Computed values

PBE predicts that ordered Hf0.25Zr0.75O2 (P-4m2) has an a of 3.610 Å, a length of lattice vector c of 10.51 Å, a theoretical density of 7.034 g/cm³, an average distance from each atom to its closest neighbor of 2.074 Å, a smallest first-neighbour distance of hafnium of 2.074 Å and a maximum first-shell bond length around hafnium of 2.074 Å.
PBEsol gives cubic perovskite strontium manganite (remark: not the ground state) a theoretical density of 5.815 g/cm³, an average distance from each atom to its closest neighbor of 2.052 Å, an a of 3.789 Å and a minimum nearest-neighbour distance for Mn of 1.895 Å. In experiments on it, a = 3.799 Å (polycrystal, 95.8% dense, 170 K, X-ray diffraction).
PET-OMat-S+D3(BJ) (machine-learned potential) predicts that Cd4PTe2Br (Pmm2) has a bulk modulus of 32 GPa.
LDA gives ordered Si0.5Ge2.5N4 (Pm) (-1.5% (001) biaxial strain) a calculated energy gap of 2.85 eV.
PBE+D3(BJ) predicts that ordered W0.5Mo0.5SSe (P-6m2) (remark: doubtful) has a static dielectric constant κ of 13.3.
SevenNet-0 (machine-learned potential) gives InBP2 (P-4m2) (+3% (001) biaxial strain) a lowest Γ-point phonon frequency excluding acoustic modes (imaginary reported as negative) of 139.6 cm^-1.
SCAN gives GeSc2Se2Te2 (I-4m2) a calculated E_g (direct) of 0.537 eV.
PBE+D3(BJ) predicts that InSbSeTe2 (R3m) (-4.5% (0001) biaxial strain) has a mean atomic volume of 27.8 Å^3/atom.